When B4GaN5 (P3) (temperature: 300, grain: 20) is calculated with Boltzmann equation in PET-MAD, on a structure that the potential relaxed and DFT didn't, the proportion of lattice thermal conductivity due to interband phonon tunnelling at 300 K (Boltzmann transport, machine-learned interatomic potential) is 8.97 %, the proportion of heat-carrying phonon scattering due to 4-phonon interactions at 300 K (Peierls-Boltzmann equation, machine-learning force field) is 4.1 %, the κ-weighted median phonon MFP (MLIP, BTE, 300 K) is 55.5 nm, the κ_L along a at 300 K (MLIP, BTE) is 30.00 W m-1 K-1, the lattice contribution to the thermal conductivity along b at 300 K (Boltzmann transport, ML interatomic potential) is 30.00 W m-1 K-1 and the lattice thermal conductivity along the c axis at 300 K (BTE, MLIP) is 14.31 W m-1 K-1.
We ran Boltzmann equation in PET-MAD, on a structure that the potential relaxed and DFT didn't on Os4Al4Ge3 (osmium aluminum germanide) (P-4c2) (temperature: 300) and found that its proportion of lattice thermal conductivity due to interband phonon tunnelling at 300 K (Boltzmann transport, machine-learned interatomic potential) is 15.04 %, its proportion of heat-carrying phonon scattering due to 4-phonon interactions at 300 K (Peierls-Boltzmann equation, machine-learning force field) is 6.1 %, its κ-weighted median phonon MFP (MLIP, BTE, 300 K) is 29.9 nm, its κ_L along a at 300 K (MLIP, BTE) is 3.14 W m-1 K-1, its lattice contribution to the thermal conductivity along b at 300 K (Boltzmann transport, ML interatomic potential) is 3.14 W m-1 K-1 and its lattice thermal conductivity along the c axis at 300 K (BTE, MLIP) is 2.23 W m-1 K-1.
When ZnWS4 (zinc tungsten sulfide) (I-4) (temperature: 300) is calculated with Boltzmann equation in PET-MAD, on a structure that the potential relaxed and DFT didn't, the proportion of lattice thermal conductivity due to interband phonon tunnelling at 300 K (Boltzmann transport, machine-learned interatomic potential) is 3.84 %, the proportion of heat-carrying phonon scattering due to 4-phonon interactions at 300 K (Peierls-Boltzmann equation, machine-learning force field) is 29.3 %, the κ-weighted median phonon MFP (MLIP, BTE, 300 K) is 21.3 nm, the κ_L along a at 300 K (MLIP, BTE) is 1.60 W m-1 K-1, the lattice contribution to the thermal conductivity along b at 300 K (Boltzmann transport, ML interatomic potential) is 1.60 W m-1 K-1 and the lattice thermal conductivity along the c axis at 300 K (BTE, MLIP) is 2.21 W m-1 K-1.
When RbCoMnO4 (rubidium cobalt manganese oxide) (P21/m) (temperature: 300) is calculated with Boltzmann equation in PET-OMat, on a structure that the potential relaxed and DFT didn't, the proportion of lattice thermal conductivity due to interband phonon tunnelling at 300 K (Boltzmann transport, machine-learned interatomic potential) is 2.00 %, the proportion of heat-carrying phonon scattering due to 4-phonon interactions at 300 K (Peierls-Boltzmann equation, machine-learning force field) is 6.0 %, the κ-weighted median phonon MFP (MLIP, BTE, 300 K) is 25.6 nm, the κ_L along a at 300 K (MLIP, BTE) is 23.19 W m-1 K-1, the lattice contribution to the thermal conductivity along b at 300 K (Boltzmann transport, ML interatomic potential) is 25.37 W m-1 K-1 and the lattice thermal conductivity along the c axis at 300 K (BTE, MLIP) is 2.52 W m-1 K-1.
We ran Boltzmann equation in PET-MAD, on a structure that the potential relaxed and DFT didn't on silicon dioxide (C2/c) (temperature: 300) and found that its proportion of lattice thermal conductivity due to interband phonon tunnelling at 300 K (Boltzmann transport, machine-learned interatomic potential) is 15.00 %, its proportion of heat-carrying phonon scattering due to 4-phonon interactions at 300 K (Peierls-Boltzmann equation, machine-learning force field) is 10.0 %, its κ-weighted median phonon MFP (MLIP, BTE, 300 K) is 36.7 nm, its κ_L along a at 300 K (MLIP, BTE) is 5.18 W m-1 K-1, its lattice contribution to the thermal conductivity along b at 300 K (Boltzmann transport, ML interatomic potential) is 4.67 W m-1 K-1 and its lattice thermal conductivity along the c axis at 300 K (BTE, MLIP) is 7.34 W m-1 K-1. In experiments on SiO2 (low quartz, P3121), the thermal conductivity is 6 W/(m K) (single crystal, in the basal plane, 298 K). In experiments on SiO2 (quartz, P3121), the thermal conductivity is 10 W/(m K) (single crystal, along c, 300 K).
We ran Boltzmann equation in PET-MAD, on a structure that the potential relaxed and DFT didn't on Al3AsTe3 (Amm2) (temperature: 300) and found that its proportion of lattice thermal conductivity due to interband phonon tunnelling at 300 K (Boltzmann transport, machine-learned interatomic potential) is 1.00 %, its proportion of heat-carrying phonon scattering due to 4-phonon interactions at 300 K (Peierls-Boltzmann equation, machine-learning force field) is 11.0 %, its κ-weighted median phonon MFP (MLIP, BTE, 300 K) is 28.9 nm, its κ_L along a at 300 K (MLIP, BTE) is 7.48 W m-1 K-1, its lattice contribution to the thermal conductivity along b at 300 K (Boltzmann transport, ML interatomic potential) is 3.25 W m-1 K-1 and its lattice thermal conductivity along the c axis at 300 K (BTE, MLIP) is 2.34 W m-1 K-1.
We ran Boltzmann equation in PET-MAD, on a structure that the potential relaxed and DFT didn't on CsNaSnTe3 (cesium sodium tin telluride) (Pbca) (temperature: 300) and found that its proportion of lattice thermal conductivity due to interband phonon tunnelling at 300 K (Boltzmann transport, machine-learned interatomic potential) is 47.19 %, its proportion of heat-carrying phonon scattering due to 4-phonon interactions at 300 K (Peierls-Boltzmann equation, machine-learning force field) is 17.5 %, its κ-weighted median phonon MFP (MLIP, BTE, 300 K) is 10.0 nm, its κ_L along a at 300 K (MLIP, BTE) is 0.19 W m-1 K-1, its lattice contribution to the thermal conductivity along b at 300 K (Boltzmann transport, ML interatomic potential) is 0.26 W m-1 K-1 and its lattice thermal conductivity along the c axis at 300 K (BTE, MLIP) is 0.19 W m-1 K-1.
When Be3WN4 (beryllium tungsten nitride) (Pmn21) (temperature: 300) is calculated with Boltzmann equation in PET-MAD, on a structure that the potential relaxed and DFT didn't, the proportion of lattice thermal conductivity due to interband phonon tunnelling at 300 K (Boltzmann transport, machine-learned interatomic potential) is 0.70 %, the proportion of heat-carrying phonon scattering due to 4-phonon interactions at 300 K (Peierls-Boltzmann equation, machine-learning force field) is 2.5 %, the κ-weighted median phonon MFP (MLIP, BTE, 300 K) is 127.5 nm, the κ_L along a at 300 K (MLIP, BTE) is 38.61 W m-1 K-1, the lattice contribution to the thermal conductivity along b at 300 K (Boltzmann transport, ML interatomic potential) is 30.96 W m-1 K-1 and the lattice thermal conductivity along the c axis at 300 K (BTE, MLIP) is 33.48 W m-1 K-1.
When BN (P63mc) (temperature: 300, grain: 20) is calculated with Boltzmann equation in PET-MAD, on a structure that the potential relaxed and DFT didn't, the proportion of lattice thermal conductivity due to interband phonon tunnelling at 300 K (Boltzmann transport, machine-learned interatomic potential) is 0.30 %, the proportion of heat-carrying phonon scattering due to 4-phonon interactions at 300 K (Peierls-Boltzmann equation, machine-learning force field) is 4.1 %, the κ-weighted median phonon MFP (MLIP, BTE, 300 K) is 250.1 nm, the κ_L along a at 300 K (MLIP, BTE) is 46.53 W m-1 K-1, the lattice contribution to the thermal conductivity along b at 300 K (Boltzmann transport, ML interatomic potential) is 46.53 W m-1 K-1 and the lattice thermal conductivity along the c axis at 300 K (BTE, MLIP) is 156.73 W m-1 K-1. Experimentally, BN (hexagonal, P63/mmc) has a thermal conductivity of 400 W/(m K) (in the basal plane) and a thermal conductivity of 1.7 W/(m K) (polycrystal, along c, 298 K, pyrolytic BN, textured).
When rock-salt yttrium mononitride (Fm-3m) (temperature: 300) is calculated with Boltzmann equation in PET-MAD, on a structure that the potential relaxed and DFT didn't, the proportion of lattice thermal conductivity due to interband phonon tunnelling at 300 K (Boltzmann transport, machine-learned interatomic potential) is 0.95 %, the proportion of heat-carrying phonon scattering due to 4-phonon interactions at 300 K (Peierls-Boltzmann equation, machine-learning force field) is 7.6 %, the κ-weighted median phonon MFP (MLIP, BTE, 300 K) is 37.6 nm, the κ_L along a at 300 K (MLIP, BTE) is 16.71 W m-1 K-1, the lattice contribution to the thermal conductivity along b at 300 K (Boltzmann transport, ML interatomic potential) is 16.71 W m-1 K-1 and the lattice thermal conductivity along the c axis at 300 K (BTE, MLIP) is 16.71 W m-1 K-1.
We ran Boltzmann equation in PET-MAD, on a structure that the potential relaxed and DFT didn't on LaNb3S6 (lanthanum niobium sulfide) (P6322) (temperature: 300) and found that its proportion of lattice thermal conductivity due to interband phonon tunnelling at 300 K (Boltzmann transport, machine-learned interatomic potential) is 2.05 %, its proportion of heat-carrying phonon scattering due to 4-phonon interactions at 300 K (Peierls-Boltzmann equation, machine-learning force field) is 5.2 %, its κ-weighted median phonon MFP (MLIP, BTE, 300 K) is 29.8 nm, its κ_L along a at 300 K (MLIP, BTE) is 6.94 W m-1 K-1, its lattice contribution to the thermal conductivity along b at 300 K (Boltzmann transport, ML interatomic potential) is 6.94 W m-1 K-1 and its lattice thermal conductivity along the c axis at 300 K (BTE, MLIP) is 4.25 W m-1 K-1.
We ran Boltzmann equation in PET-MAD, on a structure that the potential relaxed and DFT didn't on ordered Mg0.5Zn0.5O (P-4m2) (temperature: 300) and found that its proportion of lattice thermal conductivity due to interband phonon tunnelling at 300 K (Boltzmann transport, machine-learned interatomic potential) is 0.41 %, its proportion of heat-carrying phonon scattering due to 4-phonon interactions at 300 K (Peierls-Boltzmann equation, machine-learning force field) is 6.0 %, its κ-weighted median phonon MFP (MLIP, BTE, 300 K) is 71.3 nm, its κ_L along a at 300 K (MLIP, BTE) is 43.81 W m-1 K-1, its lattice contribution to the thermal conductivity along b at 300 K (Boltzmann transport, ML interatomic potential) is 43.81 W m-1 K-1 and its lattice thermal conductivity along the c axis at 300 K (BTE, MLIP) is 31.61 W m-1 K-1.
When MgGeN2 (I-42d) (temperature: 300) is calculated with Boltzmann equation in PET-MAD, on a structure that the potential relaxed and DFT didn't, the proportion of lattice thermal conductivity due to interband phonon tunnelling at 300 K (Boltzmann transport, machine-learned interatomic potential) is 0.60 %, the proportion of heat-carrying phonon scattering due to 4-phonon interactions at 300 K (Peierls-Boltzmann equation, machine-learning force field) is 1.7 %, the κ-weighted median phonon MFP (MLIP, BTE, 300 K) is 157.0 nm, the κ_L along a at 300 K (MLIP, BTE) is 61.41 W m-1 K-1, the lattice contribution to the thermal conductivity along b at 300 K (Boltzmann transport, ML interatomic potential) is 61.41 W m-1 K-1 and the lattice thermal conductivity along the c axis at 300 K (BTE, MLIP) is 64.19 W m-1 K-1.
When GeP2Se2Zn3 (P-4m2) (temperature: 300) is calculated with Boltzmann equation in PET-MAD, on a structure that the potential relaxed and DFT didn't, the proportion of lattice thermal conductivity due to interband phonon tunnelling at 300 K (Boltzmann transport, machine-learned interatomic potential) is 0.52 %, the proportion of heat-carrying phonon scattering due to 4-phonon interactions at 300 K (Peierls-Boltzmann equation, machine-learning force field) is 10.7 %, the κ-weighted median phonon MFP (MLIP, BTE, 300 K) is 246.1 nm, the κ_L along a at 300 K (MLIP, BTE) is 21.15 W m-1 K-1, the lattice contribution to the thermal conductivity along b at 300 K (Boltzmann transport, ML interatomic potential) is 21.15 W m-1 K-1 and the lattice thermal conductivity along the c axis at 300 K (BTE, MLIP) is 14.58 W m-1 K-1.
When scandium arsenate (I41/amd) (temperature: 300) is calculated with Boltzmann equation in PET-MAD, on a structure that the potential relaxed and DFT didn't, the proportion of lattice thermal conductivity due to interband phonon tunnelling at 300 K (Boltzmann transport, machine-learned interatomic potential) is 4.52 %, the proportion of heat-carrying phonon scattering due to 4-phonon interactions at 300 K (Peierls-Boltzmann equation, machine-learning force field) is 6.3 %, the κ-weighted median phonon MFP (MLIP, BTE, 300 K) is 27.5 nm, the κ_L along a at 300 K (MLIP, BTE) is 9.77 W m-1 K-1, the lattice contribution to the thermal conductivity along b at 300 K (Boltzmann transport, ML interatomic potential) is 9.77 W m-1 K-1 and the lattice thermal conductivity along the c axis at 300 K (BTE, MLIP) is 13.62 W m-1 K-1.
We ran Boltzmann equation in PET-MAD, on a structure that the potential relaxed and DFT didn't on As2GeK2Mg4 (I4/mmm) (temperature: 300) and found that its proportion of lattice thermal conductivity due to interband phonon tunnelling at 300 K (Boltzmann transport, machine-learned interatomic potential) is 4.42 %, its proportion of heat-carrying phonon scattering due to 4-phonon interactions at 300 K (Peierls-Boltzmann equation, machine-learning force field) is 11.3 %, its κ-weighted median phonon MFP (MLIP, BTE, 300 K) is 19.3 nm, its κ_L along a at 300 K (MLIP, BTE) is 5.80 W m-1 K-1, its lattice contribution to the thermal conductivity along b at 300 K (Boltzmann transport, ML interatomic potential) is 5.80 W m-1 K-1 and its lattice thermal conductivity along the c axis at 300 K (BTE, MLIP) is 1.64 W m-1 K-1.
When LaAuO2 (R-3m) (temperature: 300) is calculated with Boltzmann equation in PET-MAD, on a structure that the potential relaxed and DFT didn't, the proportion of lattice thermal conductivity due to interband phonon tunnelling at 300 K (Boltzmann transport, machine-learned interatomic potential) is 1.14 %, the proportion of heat-carrying phonon scattering due to 4-phonon interactions at 300 K (Peierls-Boltzmann equation, machine-learning force field) is 18.8 %, the κ-weighted median phonon MFP (MLIP, BTE, 300 K) is 53.9 nm, the κ_L along a at 300 K (MLIP, BTE) is 8.79 W m-1 K-1, the lattice contribution to the thermal conductivity along b at 300 K (Boltzmann transport, ML interatomic potential) is 8.79 W m-1 K-1 and the lattice thermal conductivity along the c axis at 300 K (BTE, MLIP) is 10.95 W m-1 K-1.
When TaFeAs (F-43m) (temperature: 300) is calculated with Boltzmann equation in PET-MAD, on a structure that the potential relaxed and DFT didn't, the proportion of lattice thermal conductivity due to interband phonon tunnelling at 300 K (Boltzmann transport, machine-learned interatomic potential) is 0.00 %, the proportion of heat-carrying phonon scattering due to 4-phonon interactions at 300 K (Peierls-Boltzmann equation, machine-learning force field) is 3.0 %, the κ-weighted median phonon MFP (MLIP, BTE, 300 K) is 92.3 nm, the κ_L along a at 300 K (MLIP, BTE) is 23.18 W m-1 K-1, the lattice contribution to the thermal conductivity along b at 300 K (Boltzmann transport, ML interatomic potential) is 23.18 W m-1 K-1 and the lattice thermal conductivity along the c axis at 300 K (BTE, MLIP) is 23.18 W m-1 K-1.
When MgBeTe2 (Pna21) (temperature: 300) is calculated with Boltzmann equation in PET-MAD, on a structure that the potential relaxed and DFT didn't, the proportion of lattice thermal conductivity due to interband phonon tunnelling at 300 K (Boltzmann transport, machine-learned interatomic potential) is 0.54 %, the proportion of heat-carrying phonon scattering due to 4-phonon interactions at 300 K (Peierls-Boltzmann equation, machine-learning force field) is 12.1 %, the κ-weighted median phonon MFP (MLIP, BTE, 300 K) is 117.4 nm, the κ_L along a at 300 K (MLIP, BTE) is 13.94 W m-1 K-1, the lattice contribution to the thermal conductivity along b at 300 K (Boltzmann transport, ML interatomic potential) is 14.06 W m-1 K-1 and the lattice thermal conductivity along the c axis at 300 K (BTE, MLIP) is 14.94 W m-1 K-1.
We ran Boltzmann equation in PET-MAD, on a structure that the potential relaxed and DFT didn't on SnO2 (C2/m) (temperature: 300) and found that its proportion of lattice thermal conductivity due to interband phonon tunnelling at 300 K (Boltzmann transport, machine-learned interatomic potential) is 1.43 %, its proportion of heat-carrying phonon scattering due to 4-phonon interactions at 300 K (Peierls-Boltzmann equation, machine-learning force field) is 4.8 %, its κ-weighted median phonon MFP (MLIP, BTE, 300 K) is 70.9 nm, its κ_L along a at 300 K (MLIP, BTE) is 15.47 W m-1 K-1, its lattice contribution to the thermal conductivity along b at 300 K (Boltzmann transport, ML interatomic potential) is 42.95 W m-1 K-1 and its lattice thermal conductivity along the c axis at 300 K (BTE, MLIP) is 17.60 W m-1 K-1. In the lab, SnO2 (P42/mnm) shows a thermal conductivity of 98 W/(m K) (along c, 300 K). In the lab, SnO2 (rutile, P42/mnm) shows a thermal conductivity of 55 W/(m K) (in the basal plane).
We ran Boltzmann equation in PET-MAD, on a structure that the potential relaxed and DFT didn't on B9Cu4Se9 (P-1) (temperature: 300) and found that its proportion of lattice thermal conductivity due to interband phonon tunnelling at 300 K (Boltzmann transport, machine-learned interatomic potential) is 51.14 %, its proportion of heat-carrying phonon scattering due to 4-phonon interactions at 300 K (Peierls-Boltzmann equation, machine-learning force field) is 15.2 %, its κ-weighted median phonon MFP (MLIP, BTE, 300 K) is 8.2 nm, its κ_L along a at 300 K (MLIP, BTE) is 0.44 W m-1 K-1, its lattice contribution to the thermal conductivity along b at 300 K (Boltzmann transport, ML interatomic potential) is 0.50 W m-1 K-1 and its lattice thermal conductivity along the c axis at 300 K (BTE, MLIP) is 0.55 W m-1 K-1.
When Ag2MgSiTe4 (I-42m) (temperature: 300) is calculated with Boltzmann equation in PET-MAD, on a structure that the potential relaxed and DFT didn't, the proportion of lattice thermal conductivity due to interband phonon tunnelling at 300 K (Boltzmann transport, machine-learned interatomic potential) is 4.63 %, the proportion of heat-carrying phonon scattering due to 4-phonon interactions at 300 K (Peierls-Boltzmann equation, machine-learning force field) is 23.3 %, the κ-weighted median phonon MFP (MLIP, BTE, 300 K) is 52.5 nm, the κ_L along a at 300 K (MLIP, BTE) is 1.93 W m-1 K-1, the lattice contribution to the thermal conductivity along b at 300 K (Boltzmann transport, ML interatomic potential) is 1.93 W m-1 K-1 and the lattice thermal conductivity along the c axis at 300 K (BTE, MLIP) is 1.57 W m-1 K-1.
We ran Boltzmann equation in PET-MAD, on a structure that the potential relaxed and DFT didn't on RbAlGe2O6 (I41/a) (temperature: 300) and found that its proportion of lattice thermal conductivity due to interband phonon tunnelling at 300 K (Boltzmann transport, machine-learned interatomic potential) is 64.04 %, its proportion of heat-carrying phonon scattering due to 4-phonon interactions at 300 K (Peierls-Boltzmann equation, machine-learning force field) is 16.3 %, its κ-weighted median phonon MFP (MLIP, BTE, 300 K) is 2.3 nm, its κ_L along a at 300 K (MLIP, BTE) is 0.92 W m-1 K-1, its lattice contribution to the thermal conductivity along b at 300 K (Boltzmann transport, ML interatomic potential) is 0.92 W m-1 K-1 and its lattice thermal conductivity along the c axis at 300 K (BTE, MLIP) is 1.01 W m-1 K-1.
We ran Boltzmann equation in PET-MAD, on a structure that the potential relaxed and DFT didn't on Cu2MoO4 (copper molybdenum oxide) (P2/c) (temperature: 300) and found that its proportion of lattice thermal conductivity due to interband phonon tunnelling at 300 K (Boltzmann transport, machine-learned interatomic potential) is 10.52 %, its proportion of heat-carrying phonon scattering due to 4-phonon interactions at 300 K (Peierls-Boltzmann equation, machine-learning force field) is 16.1 %, its κ-weighted median phonon MFP (MLIP, BTE, 300 K) is 8.6 nm, its κ_L along a at 300 K (MLIP, BTE) is 5.70 W m-1 K-1, its lattice contribution to the thermal conductivity along b at 300 K (Boltzmann transport, ML interatomic potential) is 0.72 W m-1 K-1 and its lattice thermal conductivity along the c axis at 300 K (BTE, MLIP) is 1.84 W m-1 K-1.